Simulation summary

With PET-MAD-S 1.6 (machine-learned potential), we obtain for Mg2TiSiO6 [R3, #146] (ε_[1-100] = -2%, uniaxial) a V/N of 9 Å³ per atom.

Calculations on MgGeN2 [R3m] (-1% biaxial strain in the (0001) plane) with LDA (remark: doubtful) yield a lowest zone-center optical phonon frequency (negative if imaginary) of 158.7 cm⁻¹.

With PBE0@PBE, we obtain for NbN [I41md, #109] a computed direct gap Eg,dir of 1.782 eV.

Calculations on RuS2 [Pnnm, #58] with GGA-PBEsol yield a V/N of 15 Å³ per atom. Experimentally, RuS2 (Pa-3) has a volume of 14.72 Å³/atom (diffraction).

Calculations on Sn2AsBr [Amm2, #38] with rev-vdW-DF2 yield a d_max from As to its first coordination shell of 2.639 Å.

Calculations on BaTiO3 [Amm2, #38] (+2.4% (001) biaxial strain) with LDA yield a me* of 0.90 m₀. When BaTiO3 (P4mm) is measured, the electron mass is 6.5 m_e (n-type).

With GGA-PBEsol, we obtain for Ca2SnSb [Amm2] (+2.4% biaxial strain in the (010) plane, other dimensions held) a DOS within ~0.2 eV of EF of 0.613 states/eV per atom, a mean carrier speed at the Fermi energy of 4.766 10⁵ m/s and a half-trace of the in-plane stress tensor (compression negative) of 2.057 GPa.

With r²SCAN, we obtain for MnFeCo2Ni4 [P-4m2] (on the lattice of MnFeNi4Pt2) a DOS within ~0.2 eV of EF of 0.666 states/eV per atom, a spin polarization near EF of -56.06 % and a largest on-site spin moment of 3.831 μ_B.

With PET-OMat-S (machine-learned potential), we obtain for ordered IrPdGe0.5Si0.5 [P3m1, #156] a Voigt–Reuss–Hill shear modulus of 45.81 GPa, a Hill-averaged Young's modulus of 124.9 GPa, a C11 of 277.6 GPa, a C12 of 178.4 GPa, a C13 of 142.0 GPa and a C33 of 128.6 GPa.

Calculations on HfCrO5 [C2] (at 8 GPa) with GGA-PBEsol (remark: doubtful) yield a V/N of 11 Å³ per atom.

With GGA-PBEsol, we obtain for C15 CaAl2 [Fd-3m, #227] (at p = 1 GPa) a lowest zone-center optical phonon frequency (negative if imaginary) of 186.5 cm⁻¹.

Calculations on ZrMoPtSe6 [R3, #146] with PW91 yield a net magnetic moment μ of 0.2 μB/atom.

With PET-OMAD-S (machine-learned potential), we obtain for ordered GaP0.5As0.5 [Cm, #8] (+4.5% (001) biaxial strain) an E_strain of 32.42 meV atom⁻¹ and a half-trace of the in-plane stress tensor (compression negative) of 5.131 GPa.

With GGA-PBE, we obtain for OsPt2 [Immm, #71] a DOS within ~0.2 eV of EF of 1.369 states/eV per atom, a mean carrier speed at the Fermi energy of 3.444 10⁵ m/s, a Voigt–Reuss–Hill shear modulus of 129.7 GPa, a Hill-averaged Young's modulus of 340.1 GPa, a ν_VRH of 0.311 and a vL (polycrystal) of 4.710 km/s.

Calculations on 3R β-In2Se3 (+3% (0001) biaxial strain) with PBE+D3(BJ) yield an ε⊥ (normal to the (0001) plane) of -3.272 %.

Calculations on Ta2Si3C5 [I-4m2] (+1.6% biaxial strain in the (001) plane) with GGA-PBE yield a DOS within ~0.2 eV of EF of 0.421 states/eV per atom.

Calculations on nitratine (NaNO3) [R-3c] with LDA (remark: doubtful) yield a hole effective mass (harmonic mean over directions) of 6.240 m₀.

With r2SCAN+rVV10, we obtain for akimotoite (MgSiO3) [R-3, #148] (ε_[0001] = +1%, uniaxial) an E_strain of 0.973 meV atom⁻¹ and a stress along the uniaxial loading direction (positive for tension) of 3.551 GPa.

With WC, we obtain for CuAl [Pm-3m, #221] (in the RhAl lattice) a DOS within ~0.2 eV of EF of 0.318 states/eV per atom and a mean carrier speed at the Fermi energy of 8.923 10⁵ m/s.

With LDA, we obtain for a two-dimensional (2D) nanosheet of SnCdSe2 a hole effective mass (harmonic mean over directions) of 0.648 m₀.

With GGA-PBE, we obtain for TaMoN2 [R-3m, #166] a ΔEf of -0.4 eV per atom.

Calculations on KSnAs [P63mc, #186] with PET-OMat-S (machine-learned potential) yield a C44 of 13.21 GPa, a ν_VRH of 0.245, a vL (polycrystal) of 3.290 km/s, a transverse elastic wave velocity in the polycrystal of 1.913 km/s and a Debye temperature derived from elastic moduli of 197.4 K.

With MACE-MPA-0 (machine-learned potential), we obtain for HfSnO4 [Cmmm] an E − E(R-3m) of -125.2 meV atom⁻¹.

Calculations on CdSnSbBi [Pmm2, #25] (-1% (100) biaxial strain) with LDA yield a DOS within ~0.2 eV of EF of 0.464 states/eV per atom and a mean carrier speed at the Fermi energy of 6.915 10⁵ m/s.

With GGA-PBEsol, we obtain for Nb2O5 [Pmmn, #59] a ΔEf of -2.8 eV per atom. In experiments on Nb2O5 (phase not stated), the formation enthalpy is -1903.3 kJ/mol.

With PBE+D3(BJ), we obtain for InGaSbAs [R3m] a V/N of 29 Å³ per atom.

Calculations on CdCrTe2 [R3m, #160] with PET-OMat-S (machine-learned potential) yield a ΔEf of -0.1 eV per atom.

With LDA, we obtain for AsSbSeTe2 [R3m, #160] a C33 of 46.10 GPa, a C44 of 27.90 GPa, a ν_VRH of 0.237, a vL (polycrystal) of 3.479 km/s, a transverse elastic wave velocity in the polycrystal of 2.043 km/s and a Debye temperature derived from elastic moduli of 223.7 K.

Calculations on δ-MoN [P63mc, #186] (-3% (0001) biaxial strain) with LDA yield a V/N of 9 Å³ per atom. As measured, unstrained MoN (P63mc) has a volume of 10.01 Å³/atom (diffraction).

With LDA, we obtain for wurtzite BP a ΔEf of -0.5 eV per atom. Experimentally, BP (F-43m) has a formation enthalpy of -115.5 kJ/mol (298 K, fluorine combustion calorimetry).

Calculations on ordered Na0.5Li0.5C [Imm2, #44] (+1% (010) biaxial strain) with GGA-PBE yield a me* of 0.80 m₀.

Calculations on TaMo3C4 [Pm-3m, #221] with MACE-MPA-0 (machine-learned potential) yield a V/N of 11 Å³ per atom.